Computed values

monoclinic Cd5HgS4Se2 (space group C2)
functional: rVV10
volume: 24 Å³/atom

cubic Cu3Ge (space group Pm-3m)
functional: rev-vdW-DF2
volume: 13 Å³/atom

tetragonal GePdNi2Si2 (space group P4mm)
functional: DFT-PBEsol
volume: 13 Å³/atom

Sn2Si3Se6 (space group C2)
functional: WC
volume: 24 Å³/atom

hexagonal LaCu2Al3 (space group P6/mmm)
functional: DFT-PBEsol
volume: 17 Å³/atom

tetragonal RhPt2Sn (space group P4/mmm), ε_[110] = -1.2%, uniaxial
functional: r2SCAN+SOC
volume: 16 Å³/atom

trigonal ordered In0.5Ga0.25Al0.25P (space group P3m1)
functional: optB88-vdW
volume: 24 Å³/atom

cubic Co6In2CN (space group Fm-3m)
functional: GAM
volume: 12 Å³/atom

hexagonal CaAlAsO (space group P63mc)
functional: DFT-PBEsol
volume: 18 Å³/atom

tetragonal GaBN2 (space group P-4m2)
functional: DFT-PBEsol
volume: 8 Å³/atom

SrNbO3 (space group Imma)
functional: MACE-MPA-0 (machine-learned potential)
volume: 13 Å³/atom
experiment: SrNbO3 (Pnma): volume 13.07 Å³/atom (diffraction)

MoGeAs (space group P3212)
functional: r2SCAN+rVV10
volume: 16 Å³/atom

Ta2WMo (space group P4mm)
functional: TM
volume: 17 Å³/atom

rhombohedral MgLu2SiO6 (space group R-3)
functional: SCAN+rVV10
volume: 10 Å³/atom

rhombohedral Cu5Si (space group R32)
functional: DFT (LDA)
volume: 11 Å³/atom

trigonal YHf2N3 (space group P-3m1), ε_[0001] = -1%, uniaxial
functional: hybrid DFT (HSE06)
volume: 12 Å³/atom